PBE+D3(BJ) run on AlB3N4 (Pmm2, orthorhombic), at 4 GPa finished: lattice constant a = 2.625 Å, lattice constant b = 6.098 Å, lattice constant c = 4.689 Å, density = 2.554 g/cm³, mean distance to the nearest neighbour = 1.493 Å, shortest distance from B to its first shell of neighbours = 1.361 Å
DFT-HSE06 run on BAlAsBi (P3m1, trigonal) finished: calculated band gap = 0.0 eV
HSEsol run on NiMgKO6I (P312, trigonal), (0001) biaxial strain, ε = +3.6% finished: calculated band gap = 3.8 eV
DFT-r2SCAN run on Na2SrSiS4 (I-4) finished: calculated band gap = 3.1 eV; vs measured: Na2SrSiS4 (R3c): band gap = 3.87 eV (powder, 295 K, diffuse reflectance)